| formula | space group | case | method | remark | result | experiment |
|---|---|---|---|---|---|---|
| Fe1 Mg1 O3 | R-3, rhombohedral | +1.5% biaxial strain parallel to (0001) | GGA-PBE | - | volume 10 Å³/atom | - |
| Cl6 Pb1 Si1 | P312, trigonal | - | PBEsol+D3 | - | hole mass (harmonic mean over directions) 2.207 m_e; elastic constant C11 22.15 GPa; elastic constant C12 21.41 GPa; elastic constant C13 2.79 GPa; elastic constant C33 23.79 GPa | - |
| Ge1 O8 Si2 Sn1 | P2/m, monoclinic | +1.5% biaxial strain parallel to (001) | rigid-ion Morse (force field) | - | energy relative to the unstrained cell 5.935 meV/atom; mean in-plane stress, positive in tension 6.636 GPa | - |
| ordered Ge0.125Si0.875C | R3m, rhombohedral | ε_biax = +1.6% in the (0001) plane, all other strains zero | GGA-PBE | - | mean electron effective mass 0.44 m_e | - |
| Ga5 In1 N6 | Cm, monoclinic | -0.5% biaxial strain parallel to (001) | GGA-PBEsol | - | lattice constant a 11.92 Å; lattice constant b 3.217 Å; lattice constant c 7.730 Å; density 6.354 g/cm³; mean distance to the nearest neighbour 1.952 Å; shortest distance from N to its first shell of neighbours 1.913 Å | - |
| Cr1 Cu1 O2 | C2/m, monoclinic | - | LAK | - | largest spin moment on one atom 2.823 μB | Cr1 Cu1 O2 (R-3m): ordered moment = 2.8 μB (for Cr, give or take 0.2, the largest moment of an elliptical helix, at 5 K, by neutron diffraction, on a single crystal) |
| Mn1 Se2 Zn1 | P-3m1, trigonal | - | GGA-PBE | - | volume 20 Å³/atom | - |
| wurtzite InSb | P63mc, hexagonal | - | r2SCAN+SOC | - | elastic constant C44 17.75 GPa; Poisson's ratio (Hill average) 0.289; Vickers hardness (empirical estimate) 3.307 GPa; longitudinal speed of sound in a polycrystal 3.640 km/s; transverse speed of sound in a polycrystal 1.983 km/s; elastic Debye temperature 200.8 K | InSb (F-43m): microindentation hardness = 220 kgf/mm², longitudinal speed of sound = 3.66 km/s (298 K), transverse speed of sound = 1.91 km/s (293 K); InSb (sphalerite, F-43m): Poisson's ratio = 0.27; InSb (zincblende, F-43m): Debye temperature = 203 K (300 K) |
| Al1 Ga2 O6 Sc1 | R3, rhombohedral | - | MACE-MPA-0 (machine-learned potential) | - | shear modulus (Hill average) 84.68 GPa; Young's modulus (Hill average) 220.4 GPa; elastic constant C11 347.4 GPa; elastic constant C12 159.7 GPa; elastic constant C13 103.7 GPa; elastic constant C33 266.4 GPa | - |
| SnGeO4 | I-4m2 | +2.4% uniaxial strain along [001], other dimensions held | r²SCAN | - | lowest optical phonon at the zone centre (negative if imaginary) 149.0 cm⁻¹ | - |
| Hf1 Si4 Ta2 Ti1 | Pmmm, orthorhombic | under 10 GPa | GGA-PBEsol | - | lattice constant a 3.551 Å; lattice constant b 4.427 Å; lattice constant c 7.456 Å; density 9.926 g/cm³; mean distance to the nearest neighbour 2.555 Å; shortest distance from Ta to its first shell of neighbours 2.557 Å | - |
| C1 Hf3 N3 V1 | Amm2, orthorhombic | applied [010]–[001] shear of +4.5% | PBE+rVV10L | - | density of states within about 0.2 eV of the Fermi level 0.366 states/eV per atom; spin polarisation near the Fermi level 13.17 %; largest spin moment on one atom 0.941 μB | - |
| Bi1 H2 I1 Na2 | Pm, monoclinic | - | MACE-MPA-0 (machine-learned potential) | doubtful: it relaxed to a cell whose proportions differ from the given one's by over 8%; without LO-TO splitting | highest zone-center phonon frequency 1564 cm-1 | - |
| Ti3WO8 | P1 | - | HSE03 | - | net magnetic moment 0.2 μB/atom | - |
| NbSe2 | - | sheet | DFT-LDA | - | work function 5.2 eV | - |
| Co1 Mn2 Pt1 | P4/mmm, tetragonal | lattice parameters set to Mn2CoNi values | GGA-PBEsol | - | net magnetic moment 2.1 μB/atom | - |